HSE06@PBE predicts that LiBiTe2 (space group R-3m) has a calculated band gap of 1.47 eV.

LDA (VWN) predicts that TiSiC2 (space group R3m) (on the lattice of ZrSiC2) has a calculated band gap of 1.13 eV.

DFT-PBEsol predicts that HfZrTi2Se8 (space group C222) has a calculated band gap of 0.00 eV.

DFT-HSE06 gives Cd3SeTe2 (space group P3m1) a calculated band gap of 1.29 eV.

DFT-PBE gives TaNbTe5 (space group Pm) a calculated band gap of 0.00 eV.

DFT-PBE predicts that ScIn4GaN6 (space group C2/m) (-2.4% biaxial strain in the (001) plane) has a calculated band gap of 0.73 eV.

GW (G0W0 from PBE) predicts that Mg3S2Se (space group P-3m1) has a calculated band gap of 3.26 eV.

DFT-PBEsol gives InGaAlN3 (space group Imm2) a calculated band gap of 1.05 eV.

PW91 predicts that Al4Sb3P (space group P-43m) (-3% biaxial strain in the (001) plane) has a calculated band gap of 0.72 eV.

HSE06@PBE predicts that InGa3Se3S (space group P3m1) (-1.2% biaxial strain in the (0001) plane) has a calculated band gap of 1.79 eV.

DFT-PBE predicts that a free-standing 2D crystal of ZrAsBr (+2.4% uniaxial strain in its plane, at right angles to a shortest lattice vector) has a calculated band gap of 1.60 eV.

PW91 gives NbMoN2 (space group P-3m1) (-3% uniaxial strain along [0001], other dimensions held) a calculated band gap of 0.00 eV.

vdW-DF-C09 predicts that Zn4GeSi3N8 (space group P-4) (-0.8% biaxial strain in the (110) plane) has a calculated band gap of 3.16 eV.

DFT-r2SCAN gives Ti2ZrNbGe2Si6 (space group C222) (+1.6% biaxial strain in the (010) plane, other dimensions held) a calculated band gap of 0.00 eV.

Experimentally, Mg2Ge (Fm-3m) has a band gap of 0.74 eV (extrapolated to 0 K). DFT-PBE gives antifluorite Mg2Ge (space group Fm-3m) (remark: doubtful: the gap is so narrow that the bands may be crossed or inverted) a calculated band gap of 0.14 eV.

As measured, Mg0.5Zn0.5O (alloy) has a band gap of 4.5 eV (film). HSE06@PBE predicts that MgZnO2 (space group P-4m2) has a calculated band gap of 3.60 eV.

HSE06@PBE gives a free-standing 2D crystal of SiP a calculated band gap of 2.59 eV.

DFT-r2SCAN predicts that Mn3SnN (space group R-3m) has a calculated band gap of 0.00 eV.

DFT-PBEsol gives MnFePt6 (space group P4/mmm) (+1.5% uniaxial strain along [110], other dimensions held) a calculated band gap of 0.00 eV.

GFN1-xTB (tight binding) predicts that Mo3ReS8 (space group Imm2) (at 2 GPa) (remark: doubtful: it relaxed to a cell whose proportions differ from the given one's by over 8%) has a calculated band gap of 0.00 eV.

DFT-PBEsol predicts that CsKCa2As2 (space group Pmmm) (on the lattice of CsKCa2P2) has a calculated band gap of 0.00 eV.

Experimentally, unstrained AgNbO3 (phase not stated) has a band gap of 2.9 eV. HSE06@PBE gives AgNbO3 (space group Cmcm) (+1% uniaxial strain along [001]) a calculated band gap of 2.89 eV.

When unstrained InS (β, orthorhombic, Pnnm) is measured, the band gap is 2.07 eV (indirect). r²SCAN0 gives InS (space group C2/m) (+0.5% biaxial strain in the (001) plane) a calculated band gap of 2.21 eV.

HSEsol gives Pb4Sn2S4TeSe (space group Amm2) (+1% biaxial strain in the (001) plane) a calculated band gap of 1.18 eV.